Simulation summary

- Cd6Zn6S9Te2Se (P31m): r2SCAN volume 24 A^3/atom
- YCu2O4 (I41/a): MACE-MPA-0 (machine-learned potential) volume 11 A^3/atom
- RuWO5 (Pmma): PET-OMAD-S (machine-learned potential) volume 13 A^3/atom
- Au2HgO4 (I4_1/a): MACE-MPA-0 (machine-learned potential) volume 14 A^3/atom
- V3Ru2 (P4/mmm): PBEsol volume 13 A^3/atom
- scheelite ZrGeO4: HSE06 volume 10 A^3/atom; vs lab value: volume = 10.41 Å³/atom (diffraction)
- MgCd2Te3 (Cc): PBEsol volume 34 A^3/atom
- Co2Ir3Al5 (C2/m): HSE06 volume 13 A^3/atom